Simulation summary

Within PBE, In₂BAs₃ (space group P3m1) ((0001)-plane biaxial strain: +3%) is found to have a cell volume per atom of 25.4 Å3/atom.

β-AlPt ((001)-plane biaxial strain: -0.75%) was studied in MEAM (force field), where its cell volume per atom equals 14.0 Å3/atom.

Within MACE-MPA-0 (machine-learned potential), nickel subsulphide (space group R32) ((0001)-plane biaxial strain: -3%) is found to have a cell volume per atom of 13.0 Å3/atom. In experiments on unstrained Ni3S2 (R32), the volume is 13.50 Å³/atom (diffraction).

Within EDIP (force field), 39R-carborundum ((112̄0)-plane biaxial strain: +3%) is found to have a cell volume per atom of 10.8 Å3/atom. Experimentally, unstrained SiC (P3m1) has a volume of 10.34 Å³/atom (diffraction).

Within rSCAN, B1 indium(III) nitride (uniaxial strain ε = -1.6% along [001]) is found to have a cell volume per atom of 12.5 Å3/atom. Experimentally, unstrained InN (P63mc) has a volume of 15.39 Å³/atom (diffraction).

Within LDA, Ge₂Bi₂Te₅ (space group R3m) ((0001)-plane biaxial strain: +1%) is found to have a cell volume per atom of 30.6 Å3/atom.

Within PBE, Nb₃Ru₂C₂N₃ (space group Amm2) is found to have a cell volume per atom of 10.6 Å3/atom.

Within PBEsol, K₆S₂HCl (space group C2) is found to have a cell volume per atom of 37.2 Å3/atom.

Within PBE, Mg₃S₂Te (space group P3m1) is found to have a cell volume per atom of 26.5 Å3/atom.

Within TPSS, ZrMg₄N₄ (space group P4̄3m) is found to have a cell volume per atom of 13.3 Å3/atom.

ZnNi₂P₂O₈ (space group Fddd) was studied in PBE+U, where its cell volume per atom equals 11.4 Å3/atom.

Zn₂Ni₂SbAs (space group P4mm) (uniaxial strain ε = -0.5% along [001]) was studied in PBEsol, where its cell volume per atom equals 14.6 Å3/atom.

Within PET-OMAD-S (machine-learned potential), Pb₃SnSe₂Te₂ (space group C2/m) is found to have a cell volume per atom of 30.3 Å3/atom.

RuPbO₃ (space group Pm3̄m) was studied in PBEsol, where its cell volume per atom equals 12.1 Å3/atom.

Within PBE, Ta₂YScO₈ (space group C2) is found to have a cell volume per atom of 11.9 Å3/atom.

Within PBE, L11 PdPt (space group R3̄m) is found to have a cell volume per atom of 15.4 Å3/atom.

Within MACE-MPA-0 (machine-learned potential), MgSc2HfO6 (space group P-3m1) (remark: doubtful: it relaxed to a cell whose proportions differ from the given one's by over 8%) is found to have a cell volume per atom of 12.6 Å3/atom.

Within r²SCAN, wurtzite GaAs (space group P63mc) (-1.2% biaxial strain in the (0001) plane) is found to have a cell volume per atom of 22.3 Å3/atom. In experiments on unstrained GaAs (F-43m), the volume is 22.59 Å³/atom (diffraction).

LaIrSi3 (space group I4mm) (-3% biaxial strain in the (001) plane) was studied in r²SCAN, where its cell volume per atom equals 17.4 Å3/atom. In the lab, unstrained LaIrSi3 (I4mm) shows a volume of 17.99 Å³/atom (diffraction).

GaInPSb (space group Pmn2₁) was studied in SevenNet-0 (machine-learned potential), where its cell volume per atom equals 27.5 Å3/atom.

Within PBEsol, CrTiCN (space group Cm) (at 3 GPa) is found to have a cell volume per atom of 8.9 Å3/atom.

Within PBE, Y2HfTiO7 (space group Cm) (at 2.5 GPa) is found to have a cell volume per atom of 12.7 Å3/atom.

Within MACE-MPA-0 (machine-learned potential), Ru₂PbSrO₆ (space group I4̄2m) is found to have a cell volume per atom of 12.7 Å3/atom.

Within LDA, PtMnS₄ (space group P2/m) is found to have a cell volume per atom of 16.1 Å3/atom.